We ran r2SCAN-L on tetragonal PtNbTa₂ (P4/mmm) and found that its electronic DOS in a window of about ±0.2 eV centered on the Fermi energy is 0.922 states/eV per atom and its average electron speed at the Fermi level is 3.281 10⁵ m/s. We ran HSE12+SOC on Hf2Nb2In (I4/mmm) and found that its calculated energy gap is 0.00 eV. When trigonal MgSrO₂ (P3₁21) is calculated with GGA-PBEsol, the calculated Eg^dir is 3.377 eV. When hexagonal BI₃ (P6₃/m) (at a pressure of 2 GPa) is calculated with DD-RSH-CAM, the calculated energy gap is 4.22 eV. When LaScV2O8 (I-4m2) is calculated with PET-MAD-S 1.6 (machine-learned potential), the mean atomic volume is 13.5 Å^3/atom. When cubic SnBr₄ (P4̄3m) is calculated with HSE06+D3, the mean atomic volume is 42.0 Å^3/atom. As measured, SnBr4 (P21/c) has a volume of 38.96 Å³/atom (diffraction). When cubic BiAgSrBa (F4̄3m) (at a pressure of 6 GPa) is calculated with LC-ωPBE+SOC, the mean atomic volume is 30.1 Å^3/atom. When VWRhNi (Pmmm) is calculated with HSE06 hybrid DFT, the mean atomic volume is 13.0 Å^3/atom. We ran GGA-PBEsol on orthorhombic SnMnBaSb (Cmcm) and found that its bulk modulus is 50 GPa. We ran r2SCAN meta-GGA on tetragonal IrLaAs (I4₁md) (ε_biax = -2% in the (100) plane) and found that its unit cell dimension c is 14.63 Å, its ρ_calc is 10.31 g/cc, its average nearest-neighbor distance ⟨dNN⟩ is 2.674 Å, its shortest As–neighbor distance in the first coordination shell is 2.414 Å, its maximum first-shell bond length around arsenic is 2.465 Å and its strain perpendicular to the (100) plane is 2.515 %. We ran r2SCAN meta-GGA on LaSnSbSe6 (P312) (remark: without LO-TO splitting) and found that its ω_max(Γ) is 209 1/cm. When orthorhombic InCl (Cmcm) (ε_biax = +1.5% in the (001) plane) is calculated with GGA-PBEsol, the strain-induced change in total energy is 0.717 meV/atom and the average in-plane stress (σxx + σyy)/2 (tensile > 0) is 0.270 GPa. When trigonal Re₃S₃Se₂Te (P3m1) is calculated with HSE06+D3(BJ) (remark: doubtful: it includes the strain energy of another functional's geometry), the E_form is -0.16 eV per atom. We ran r2SCAN meta-GGA on rhombohedral NiAlF₆ (R3̄) (lattice parameters set to CrNiF₆ values) (remark: doubtful: two programs disagree under PBEsol) and found that its total magnetic moment per atom is 0.38 μ_B/atom. When trigonal Be₈Se₇O (P3m1) is calculated with HSE06 hybrid DFT, the hole effective mass mh* harmonically averaged over directions is 0.452 m_0. When A-type Y₂O₃ is calculated with GGA-PBEsol, the calculated energy gap is 4.14 eV. Experiment gives Y2O3 (cubic, Ia-3) a band gap of 5.6 eV.